First-principles data

compound; symmetry; case; functional; remark; result; experimental value
cubic As1 Bi1 Pd1(001) surface; No. 198; 9.5-Å-thick slab; PET-MAD-S 1.6 (machine-learned potential); -; surface energy 0.58 J/m²; -
LaPd2Ga; R-3m; (11-20) surface, 6.6 Å film; TM; -; density of states within about 0.2 eV of the Fermi level 0.624 states/eV per atom; -
cubic ordered NaBr0.25Cl0.75; No. 221; -; LDA; -; volume 21.8 Å³ per atom; -
La3Pd3PtGa4; Imm2; -; PET-MAD-S 1.6 (machine-learned potential); -; formation energy -0.92 eV per atom; -
orthorhombic Br3 Pb1 Tl1(110) surface; No. 63; 12.4-Å-thick slab; HSE06; -; ionization potential 6.79 eV; -
orthorhombic Ru1 Ta5(010) surface; No. 65; 6.8-Å-thick slab; vdW-DF2; -; work function 5.03 eV; -
monoclinic Ge1 O8 Si1 Sn2; No. 5; neutral oxygen vacancy (site 3 of 4), 24 atoms per supercell; r2SCAN; -; largest shift of a host atom 0.444 Å; -
BaCuSn; P-6m2; Ag substituting for Cu, 1 in 8; PBEsol; -; density of states within about 0.4 eV of the Fermi level 0.738 states/eV per atom; -
rhombohedral B6 Ba2 O12 Pb1; No. 148; neutral lead-on-barium antisite, 42-atom supercell, elemental reference states; r2SCAN; -; formation energy 4.76 eV; -
ε-Ni3N(11-20) surface; -; 11.4-Å-thick slab; PET-OMat-S (machine-learned potential); -; surface energy 1.82 J/m²; -
tetragonal As3 P1 Si4 Ta2 V2; No. 107; -; HSE06; -; "density of states within about 0.4 eV of the Fermi level 0.167 states/eV per atom; energy of mixing from TaVSi2As2 and TaVSi2P2 in the P4mm structure 17.32 meV/atom"; -
ScCuGe; P-62m; (10-10) surface, 22.3 Å film; r2SCAN+SOC; -; work function 3.09 eV; -
tetragonal Au5 Ge1 Zn4; No. 123; -; optPBE-vdW; -; calculated band gap 0.00 eV; -
trigonal C2 In2 V1 Zr3; No. 156; -; r2SCAN+D3(BJ)-ATM; doubtful: a missing or small moment may come from starting with too little spin, or none; density of states within about 0.4 eV of the Fermi level 0.418 states/eV per atom; -
ilmenite-type ZnGeO3; R-3; -; r2SCAN+rVV10; -; "calculated widest gap near the Fermi level 3.221 eV; calculated gap between filled and empty levels 3.221 eV"; -
CrMn2Si; Fm-3m; (110) surface, 7.8 Å film; PBEsol+DMFT; -; calculated band gap 0.00 eV; -
rhombohedral Au6 Ba1 Si8; No. 148; germanium dopant on a silicon site (6-fold site), 1 of 16 replaced; optB88-vdW; -; density of states within about 0.4 eV of the Fermi level 0.363 states/eV per atom; -
SrPdP; I41md; O substituting for P, 1 in 10; r2SCAN; -; "lattice constant a 4.241 Å; lattice constant c 14.45 Å; mean distance from the doped site to its 3 nearest neighbours 2.337 Å; change in volume per atom -0.113 %"; -
tetragonal Al2 Sc3 Zn1(110) surface; No. 123; 9.3-Å-thick slab; HISS; -; density of states within about 0.2 eV of the Fermi level 0.456 states/eV per atom; -
As2 Mg1 Sn2; -; (11-20) slab, around 8 Å in thickness, indices relative to the ordered structure's axes; PBEsol; -; density of states within about 0.2 eV of the Fermi level 0.182 states/eV per atom; -
cubic Ge1 Nb6 Pt1; No. 200; neutral platinum vacancy, 32-atom supercell, elemental reference states; HSE06; doubtful: it includes the strain energy of another functional's geometry; formation energy 4.88 eV; -
Li2PbF6; P-31m; -; PET-MAD-S 1.6 (machine-learned potential); -; bulk modulus 61 GPa; -
Nb3Ir; Pm-3n; -; HISS; -; density of states within about 0.4 eV of the Fermi level 0.444 states/eV per atom; -
tetragonal Ge4 V1 W1(101) surface; No. 123; 9.1-Å-thick slab; HSE06; -; density of states within about 0.2 eV of the Fermi level 0.432 states/eV per atom; -
tetragonal Ag4 Au5; No. 139; neutral silver self-interstitial, 27-atom cell, Au-rich growth conditions; LDA; doubtful: it includes the strain energy of another functional's geometry; formation energy 3.62 eV; -
triclinic As2 Be2 Sb2 Si1 Sn1; No. 1; -; PBEsol; -; "transverse speed of sound in a polycrystal 2.852 km/s; elastic Debye temperature 331.0 K"; -
cubic ordered NpAs0.25P0.75; No. 229; -; PBEsol; -; volume 18.9 Å³ per atom; -
D019 Fe3Ga; P63/mmc; -; PBEsol; -; "density of states within about 0.4 eV of the Fermi level 0.832 states/eV per atom; spin polarisation near the Fermi level -0.68 %; largest spin moment on one atom 2.163 μB"; Fe3Ga (Fm-3m): ordered moment = 1.5 μB (for Fe, 298 K, site A)
wolframite NiWO4; -; -; PBEsol; not the ground state; volume 10.4 Å³ per atom; volume = 10.65 Å³/atom (diffraction)
tetragonal Ag4 Hf1 Zn5(110) surface; No. 123; 6.5-Å-thick slab; r2SCAN; -; work function 4.37 eV; -
trigonal C2 Hf3 N1(10-10) surface; No. 164; 5.6-Å-thick slab; HSE06; doubtful: it includes the strain energy of another functional's geometry; surface energy 4.19 J/m²; -
tetragonal Cu2 Pt2 Y1(100) surface; No. 139; 5.6-Å-thick slab; r2SCAN; -; surface energy 1.64 J/m²; -